DFT results

rhombohedral Li<sub>5</sub>Pd<sub>6</sub>In<sub>5</sub> (R-3m, #166) by r2SCAN+rVV10 -> density 8.07 g cm⁻³, signed distance to the hull of all other phases (positive above) 10 meV per atom, cohesive energy 3.57 eV per atom, N(E<sub>F</sub>) 0.31 per eV per atom
KBeH<sub>3</sub> perovskite by r2SCAN meta-GGA -> atomic volume 9.3 Å³ per atom; vs experimental value: KBeH3 (P21/c): volume = 16.82 Å³/atom (diffraction)
tetragonal SrGa<sub>4</sub> (I4/mmm, #139) by r2SCAN+rVV10 -> bulk modulus K 61 GPa
tetragonal KMnGa<sub>2</sub>As (P4/nmm, #129), double counting: fixed, kelvin: 600 by PBEsol+DMFT at 600 K with a fixed double counting -> DMFT magnetic-ion character of the band-edge states (lesser of the two edge values, 0 if there is no gap or a broad band defines it) 0.0 %
Na3V5O12 (C2/c) by r2SCAN meta-GGA -> calculated energy gap 0.29 eV
ε-FeO(OH), element: Fe by r2SCAN+U+V -> mean r2SCAN linear-response U 5.35 eV, average intersite interaction V with the ligands from r2SCAN linear-response theory 0.89 eV
trigonal VRu<sub>3</sub>H<sub>3</sub> (P3m1, #156) by r2SCAN meta-GGA -> magnetic moment 0.00 Bohr magnetons per atom
tetragonal TlI (I4/m, #87) by r2SCAN meta-GGA -> formation enthalpy -0.67 eV per atom; vs experimental value: TlI (Cmcm): formation enthalpy = -29.56 kcal/mol (298 K)